Co3HgC (space group Pm-3m); GGA-PBE; bulk modulus 211 GPa
Y2InAlN4 (space group P3m1); SCAN (remark: doubtful: it includes the strain energy of another functional's geometry); formation energy -1.15 eV per atom
Co2Pd (space group P-3m1), -1.5% uniaxial strain along [0001]; MEAM (force field); volume 12.4 Å³ per atom
SrCo3O4 (space group Pm-3m); GGA-PBE; lowest optical phonon at the zone centre (negative if imaginary) -214.8 cm⁻¹
CsKH6SnO6 (space group R3), +1% biaxial strain in the (0001) plane; MACE-MPA-0 (machine-learned potential); energy relative to the unstrained cell 0.090 meV/atom; mean in-plane stress, positive in tension 0.107 GPa
calcite-type SrCO3; GGA-PBEsol; volume 14.3 Å³ per atom [lab value: SrCO3 (Pnma): volume 12.84 Å³/atom (diffraction)]
FeCoNi2 (space group Pmm2), -1% uniaxial strain along [001]; optB86b-vdW; density of states within about 0.2 eV of the Fermi level 1.035 states/eV per atom; mean Fermi velocity 2.618 10⁵ m/s; spin polarisation near the Fermi level -66.57 %; largest spin moment on one atom 2.557 μB; energy relative to the unstrained cell 0.836 meV/atom; uniaxial stress, positive in tension -2.580 GPa
TiO2 (space group P3_221), +1.6% biaxial strain in the (0001) plane; Buckingham (force field); volume 21.5 Å³ per atom [lab value: unstrained TiO2 (P42/mnm): volume 10.40 Å³/atom (diffraction)]
MoB4 (space group Immm); MACE-MPA-0 (machine-learned potential); elastic Debye temperature 1005 K
Sr2SnTiO6 (space group I4/m); r²SCAN; formation energy -2.96 eV per atom
LiMgAlF6 (space group P312); GGA-PBE; volume 10.3 Å³ per atom
Pd2GeBi (space group Cm), -0.5% uniaxial strain along [100]; GGA-PBE; volume 19.4 Å³ per atom